WMo₂S₂Se₄ (Cm, #8) by GFN1-xTB (tight binding) -> minimum optical phonon frequency ω_min at the Γ point (imaginary modes negative) 81.10 cm^-1
CdZnSeTe (P3m1, #156) by PBEsol0+SOC -> calculated minimum direct band gap 1.260 eV
Sn₂SiGeSe₈ (P-1, #2) by rVV10 (remark: doubtful: it relaxed to a cell whose proportions differ from the given one's by over 8%) -> GH 16.04 GPa, Young's modulus (Voigt–Reuss–Hill average) 41.81 GPa, Γ-point frequency of the computational cell's topmost phonon branch 305.6 cm^-1, mixing enthalpy with respect to C2/m SnGeSe₄ and C2/m SnSiSe₄ 0.186 meV per atom, Poisson's ratio νH in the Hill approximation 0.303
Cd4HgSe5 (R3m) by optB88-vdW (remark: doubtful: it includes the strain energy of another functional's geometry) -> E_f -0.5 eV atom⁻¹
Li₄RaSb₂ (R-3m, #166), (0001)-plane biaxial strain: -1% by GGA-PBEsol -> minimum optical phonon frequency ω_min at the Γ point (imaginary modes negative) 59.82 cm^-1
CdHgSTe (R3m, #160), (10-10)-plane biaxial strain: -2.4% by MACE-MPA-0 (machine-learned potential) -> minimum optical phonon frequency ω_min at the Γ point (imaginary modes negative) 18.25 cm^-1
ZnSnO₃ (R3c, #161), with the lattice vectors of CdSnO₃ by DFT-LDA -> calculated minimum direct band gap 0.701 eV [observed: unstrained ZnSnO3 (R3c): band gap 3.4 eV]
MnTe (P4₂/mnm, #136) by r²SCAN (remark: not the ground state; without LO-TO splitting) -> maximum zone-center phonon frequency (no LO-TO splitting) 192 cm^-1 [observed: MnTe (F-43m): highest zone-centre phonon 190 cm⁻¹ (film, 17 K, Raman scattering)]
K2InScS4 (P-3m1) by GGA-PBEsol (remark: without LO-TO splitting) -> maximum zone-center phonon frequency (no LO-TO splitting) 345 cm^-1
Zn₂RuGa₃ (R-3m, #166) by HSE12 -> calculated Eg 0.0 eV
Pd₄Zn₂CdSn (P4/mmm, #123) by HSE -> E_f -0.6 eV atom⁻¹
rhombohedral KNbO₃, -0.75% strain applied along the [1-100] axis by TM -> calculated Eg 2.2 eV
Ba₂ScTaO₆ (P4/mmm, #123) by DFT-LDA -> E_f -3.6 eV atom⁻¹
Mn₂FeCo (Pmm2, #25), under 4 GPa by WC -> density of states within about 0.2 eV of the Fermi energy 1.101 states/eV per atom, average electron speed at the Fermi level 2.846 10⁵ m/s
HgZn₄S₅ (I-4m2, #119) by HSE -> elastic tensor component C13 59.68 GPa, elastic tensor component C33 97.85 GPa, elastic tensor component C44 41.40 GPa, Poisson's ratio νH in the Hill approximation 0.316, longitudinal acoustic velocity (polycrystalline average) 4.770 km/s, polycrystalline shear wave velocity 2.476 km/s
GaIn4As5 (Cm) by HSE -> calculated Eg 0.5 eV [observed: Ga0.2In0.8As (alloy, F-43m): band gap 0.51 eV (film, 300 K, direct; epitaxial single crystal on (100) GaAs, n = 1e17-1e18 cm-3, electroreflectance)]
Hf₂N₂S (P-3m1, #164), +1.5% strain applied along the [0001] axis by PBE0 -> calculated minimum direct band gap 3.790 eV
Sn₂GeSTe₂ (P3m1, #156) by r²SCAN (remark: doubtful: two programs disagree under PBEsol) -> isotropic average of the lattice thermal conductivity tensor at room temperature 0.883 W/m·K, lattice thermal conductivity perpendicular to the c axis at room temperature 1.048 W/m·K, lattice thermal conductivity parallel to c (300 K) 0.554 W/m·K, mean κ_lat of the monoisotopic crystal at room temperature 0.886 W/m·K
Na2GeBrCl3 (Amm2) by DFT-LDA -> direction-averaged hole mass mh (harmonic mean) 1.267 m₀, GH 11.80 GPa, Young's modulus (Voigt–Reuss–Hill average) 30.49 GPa, Γ-point frequency of the computational cell's topmost phonon branch 240.4 cm^-1, Poisson's ratio νH in the Hill approximation 0.292, longitudinal acoustic velocity (polycrystalline average) 3.605 km/s
Na₂CdSTe (P3m1, #156), +2.25% [1-100]/[0001] shear strain by GGA-PBEsol -> minimum optical phonon frequency ω_min at the Γ point (imaginary modes negative) 74.30 cm^-1
Tl₃VSe₃S (R3m, #160) by r²SCAN (remark: doubtful) -> me* 1.42 m₀
LiSrAs (P-6m2, #187) by GGA-PBEsol -> minimum optical phonon frequency ω_min at the Γ point (imaginary modes negative) 94.24 cm^-1
Ti₂Al (P6₃/mmc, #194) by GGA-PBEsol (remark: without LO-TO splitting) -> maximum zone-center phonon frequency (no LO-TO splitting) 359 cm^-1
AgInSTe (Cc, #9) by MACE-MPA-0 (machine-learned potential) -> GH 12.86 GPa, Young's modulus (Voigt–Reuss–Hill average) 34.87 GPa, Poisson's ratio νH in the Hill approximation 0.355, longitudinal acoustic velocity (polycrystalline average) 3.287 km/s, polycrystalline shear wave velocity 1.557 km/s, θD^el 168.0 K
TiCrNiAl (F-43m, #216), +1.2% strain applied along the [001] axis by AM05 -> volume per atom 13 Å^3/atom
YZr2Rh2Pt (I4/mmm) by r²SCAN -> E_f -0.9 eV atom⁻¹
Ag₂CdGeTe₂Se₂ (C2, #5) by MACE-MPA-0 (machine-learned potential) -> polycrystalline shear wave velocity 1.451 km/s, θD^el 155.9 K
HfSe₂Br₂ (C2/m, #12) by r²SCAN+D3(BJ) -> density 6.060 g/cc, mean nearest-neighbour (NN) spacing 2.547 angstrom, a 6.722 angstrom, cell parameter along the b axis 12.39 angstrom, c-axis length 7.021 angstrom, lattice angle β of the conventional cell 111.5 °
ZrGe₂C₃ (Imm2, #44) by GGA-PBEsol -> direction-averaged hole mass mh (harmonic mean) 0.665 m₀, GH 53.43 GPa, Young's modulus (Voigt–Reuss–Hill average) 144.3 GPa, Poisson's ratio νH in the Hill approximation 0.350, longitudinal acoustic velocity (polycrystalline average) 6.404 km/s
BaHN (Pnma, #62) by r²SCAN+D3(BJ) -> me* 0.59 m₀
Hg₇S₃SeTe₃ (R3m, #160) by PET-OMat-S (machine-learned potential) (remark: without LO-TO splitting) -> maximum zone-center phonon frequency (no LO-TO splitting) 251 cm^-1
Pt₃Cu (I4/mmm, #139), with the lattice vectors of Co₃Cu by r²SCAN+rVV10 -> calculated Eg 0.0 eV